{"compound": "K-Au-Bi compound KAu₂Bi", "space_group": "#129", "method": "r²SCAN+rVV10", "crystallographic density D_x [g/cm3]": 9.49, "energy above the convex hull of competing phases [meV per atom]": 88, "energy of cohesion [eV per atom]": 2.97}
{"compound": "lithium protactinium phosphide LiPaP₂", "space_group": "#141", "method": "r²SCAN+rVV10", "crystallographic density D_x [g/cm3]": 5.57, "energy above the convex hull of competing phases [meV per atom]": 100, "energy of cohesion [eV per atom]": 4.89}
{"compound": "SrCd(TeO3)2", "space_group": "P1", "method": "r2SCAN", "calculated minimum direct band gap [eV]": 3.46}
{"compound": "NaLaPd4", "space_group": "F-43m", "method": "r2SCAN", "300 K resistivity of 8-nm-wide square nanowires calculated with the r²SCAN functional [μΩ-cm]": 90.2}
{"compound": "K₃BaSbTe", "space_group": "#187", "method": "r²SCAN+rVV10", "magnetic moment per atom [μ_B/atom]": 0.0}
{"compound": "potassium barium magnesium silicide K₃BaMgSi", "space_group": "#129", "method": "r2SCAN", "photon-energy span of the hyperbolic band [eV]": 0.00, "C*_ab": 8, "L*": 57, "color coordinate a*": 7, "CIELAB b*": -4, "minimum plasma energy over polarizations [eV]": 1.46}
{"compound": "lithium barium gold oxide LiBa₂AuO₄", "space_group": "#123", "method": "r2SCAN", "shear elastic modulus [GPa]": 38, "Young's modulus E [GPa]": 99}
{"compound": "niobium aluminum arsenide NbAlAs", "space_group": "#129", "method": "r2SCAN", "E_f [eV per atom]": -0.4}
{"compound": "Cs₂CdP₂O₇", "space_group": "#15", "method": "r2SCAN", "crystallographic density D_x [g/cm3]": 4.85, "energy above the convex hull of competing phases [meV per atom]": 33, "energy of cohesion [eV per atom]": 4.72}
{"compound": "Ca-Sn compound CaSn", "space_group": "#65", "method": "PBEsol", "magnetic moment per atom [μ_B/atom]": 0.0}
{"compound": "BaNi2Sb2", "space_group": "I4/mmm", "method": "r2SCAN", "volume [Å³/atom]": 23}
{"compound": "NiAs-type zirconium monotelluride", "space_group": "#194", "method": "r2SCAN", "volume [Å³/atom]": 24, "observed": "volume 22.49 Å³/atom (diffraction)"}